Simulation summary

[r2SCAN+rVV10] C19H14Cl2O2 (P-1, #2): mean atomic volume = 10.3 Å^3/atom
[r²SCAN] NiRh2 (Cmcm, #63): mean atomic volume = 12.9 Å^3/atom
[r2SCAN+rVV10] MgAl2I8 (C2/m, #12): mean atomic volume = 39.4 Å^3/atom
[r²SCAN] Pu2TcPt3Si4 (P-4m2, #115): mean atomic volume = 17.4 Å^3/atom
[r²SCAN] K2BaRuO4 (I-4m2): mean atomic volume = 17.4 Å^3/atom
[r²SCAN] Na5RhO5 (C2/m, #12): mean atomic volume = 12.6 Å^3/atom
[r²SCAN] TlPu3F10 (C2/m, #12): mean atomic volume = 15.9 Å^3/atom
[r²SCAN] Nd4Zr3O12 (P-1, #2): mean atomic volume = 14.4 Å^3/atom
[r2SCAN+rVV10] K2NpGeSe4 (P2/m, #10): mean atomic volume = 28.3 Å^3/atom
[r2SCAN+rVV10] rock salt neptunium monoantimonide: mean atomic volume = 31.4 Å^3/atom; vs experiment: volume = 30.58 Å³/atom (diffraction)
[r²SCAN] Sc2FeCo3 (P63/mmc, #194): mean atomic volume = 14.0 Å^3/atom
[r2SCAN+rVV10] C11H6As2Fe3O9 (Cmc21, #36): mean atomic volume = 13.3 Å^3/atom